Simulation summary

Sb₄SeTe₅ (#8) (pressurized to 8 GPa) was studied in PBE+D3(BJ), where its volume per atom equals 25.7 Å3/atom. Within PBEsol, Co2Si (P-62m) is found to have a volume per atom of 10.9 Å3/atom. As measured, Co2Si (Pnma) has a volume of 10.89 Å³/atom (diffraction).